{"formula": "ZrNbSb", "sg": "I4/mmm", "case": "ε_biax = +2% in the (100) plane", "xc": "OFR2", "density of states within about 0.2 eV of the Fermi energy [states/eV per atom]": 0.586, "strain energy [meV atom⁻¹]": 6.851, "mean in-plane stress (negative in compression) [GPa]": 2.495}
{"formula": "Er2BiTe", "sg": "R-3m", "xc": "SevenNet-l3i5 (machine-learned potential)", "min. optical phonon freq. at Γ (imag. as negative) [cm-1]": 62.70}
{"formula": "1T-HfSe2", "case": "+1.5% (0001) biaxial strain, out-of-plane dimension fixed", "expt.": "unstrained HfSe2 (P-3m1): band gap 1.1 eV", "xc": "M08-SO", "calculated electronic band gap [eV]": 3.49}
{"formula": "CdZn3Sn2O8", "sg": "R-3m", "xc": "HSE06 hybrid DFT", "calculated minimum direct energy gap [eV]": 2.002}
{"formula": "TiIr7", "sg": "Fm-3m", "case": "+1% biaxial strain in the (001) plane", "xc": "PET-OMat-S (machine-learned potential)", "min. optical phonon freq. at Γ (imag. as negative) [cm-1]": 91.39}
{"formula": "IrPt3", "sg": "P4/mmm", "xc": "r²SCAN+SOC", "remark": "doubtful", "mean Fermi velocity ⟨v_F⟩ [10⁵ m/s]": 3.092}
{"formula": "Rb2Li2PbO4", "sg": "C2/m", "xc": "optB88-vdW", "volume [Å³ per atom]": 15.1}
{"formula": "rock-salt PbSe", "sg": "Fm-3m", "case": "+4.5% shear, axes [110] and [001]", "xc": "r²SCAN+rVV10", "strain energy [meV atom⁻¹]": 3.277, "τ_shear [GPa]": 0.806}